{"compound": "monoclinic ClHgI3Pb2", "space_group": "Cm, No. 8", "method": "HSE06", "remark": "doubtful: it relaxed to a cell whose proportions differ from the given one's by over 8%", "volume [Å³/atom]": 54.4}
{"compound": "full-Heusler AuBiSr2", "method": "PET-OMAD-S (machine-learned potential)", "volume [Å³/atom]": 30.2}
{"compound": "wurtzite BeO", "space_group": "P63mc", "experiment": "volume 6.90 Å³/atom (diffraction)", "method": "vdW-DF3-opt2", "volume [Å³/atom]": 7.0}
{"compound": "tetragonal Cu3GaMg4", "space_group": "P4/mmm, No. 123", "system": "lattice parameters set to Mg4Au3Ga values", "method": "r²SCAN", "remark": "doubtful", "density of states within about 0.2 eV of the Fermi level [states/eV per atom]": 0.319}
{"compound": "Zr2InMg", "space_group": "P4/mmm", "method": "LDA", "density of states within about 0.2 eV of the Fermi level [states/eV per atom]": 0.838, "mean Fermi velocity [10⁵ m/s]": 3.420}
{"compound": "trigonal CaO6OsRu", "space_group": "P312, No. 149", "method": "B3LYP", "remark": "doubtful", "computed band gap [eV]": 1.69}
{"compound": "orthorhombic AgAuCa2Co2Ge4", "space_group": "C222, No. 21", "method": "PBEsol", "remark": "not the ground state", "formation energy [eV/atom]": -0.34}
{"compound": "tetragonal AuPt5", "space_group": "P4/mmm, No. 123", "system": "+1.2% isotropic strain within the (001) plane", "method": "r²SCAN", "volume [Å³/atom]": 15.7}
{"compound": "tetragonal O4SnTi", "space_group": "I-4m2, No. 119", "method": "LAK", "energy of mixing from TiO2 and SnO2 in the I41/amd structure [meV/atom]": 32.30}
{"compound": "monoclinic Cs2Ge2S2Se2Sr", "space_group": "C2/m, No. 12", "method": "HSE06", "computed band gap [eV]": 1.31}
{"compound": "Li2ClBr", "space_group": "I-42d", "method": "SevenNet-l3i5 (machine-learned potential)", "formation energy [eV/atom]": -1.74}
{"compound": "trigonal In2NiZr3", "space_group": "P-3m1, No. 164", "method": "r²SCAN", "lowest optical phonon at the zone centre (negative if imaginary) [cm⁻¹]": -114.2}
{"compound": "AgZr4InC2", "space_group": "P-6m2", "method": "OFR2", "volume [Å³/atom]": 17.6}
{"compound": "monoclinic Br2CsFHRb3", "space_group": "Pm, No. 6", "method": "r²SCAN", "volume [Å³/atom]": 33.8}
{"compound": "rhombohedral Ga2O3 (gallium(III) oxide)", "space_group": "R3m, No. 160", "experiment": "Ga2O3 (C2/m): Young's modulus 209.3 GPa (single crystal, resonant ultrasound spectroscopy), Poisson's ratio 0.31 (single crystal, resonant ultrasound spectroscopy); Ga2O3 (β, C2/m): shear modulus 88 GPa (single crystal)", "method": "PBEsol", "shear modulus (Hill average) [GPa]": 76.88, "Young's modulus (Hill average) [GPa]": 204.6, "energy relative to the C2/m structure [meV/atom]": 71.54, "Poisson's ratio (Hill average)": 0.331, "longitudinal speed of sound in a polycrystal [km/s]": 7.083}
{"compound": "Li4RaSb2", "space_group": "R-3m", "system": "-0.5% biaxial strain in the (0001) plane", "method": "HSEsol", "computed band gap [eV]": 0.93}
{"compound": "monoclinic PdTe5", "space_group": "P2/m, No. 10", "method": "r²SCAN", "computed band gap [eV]": 0.00}
{"compound": "tetragonal N4SiSnZn2", "space_group": "I-4, No. 82", "system": "-2% isotropic strain within the (001) plane", "method": "LDA", "volume [Å³/atom]": 11.2}
{"compound": "Sn2Zn3SeTe4", "space_group": "R-3m", "method": "rVV10", "formation energy [eV/atom]": -0.25}
{"compound": "orthorhombic MnPSe", "space_group": "Pmn2_1, No. 31", "method": "PBEsol", "remark": "doubtful: the gap is so narrow that the bands may be inverted", "mean electron effective mass [m_e]": 0.72}
{"compound": "NbMoPt6", "space_group": "P-6m2", "method": "PBEsol", "bulk modulus [GPa]": 289}
{"compound": "tetragonal BiBr2LaO2", "space_group": "P4mm, No. 99", "method": "PBEsol", "elastic Debye temperature [K]": 230.5}
{"compound": "tetragonal Ca2LiNS", "space_group": "P4/mmm, No. 123", "method": "PBEsol", "volume [Å³/atom]": 17.2}
{"compound": "tetragonal BHf5N4", "space_group": "I4/m, No. 87", "system": "at 6 GPa", "method": "WC", "density of states within about 0.2 eV of the Fermi level [states/eV per atom]": 0.251}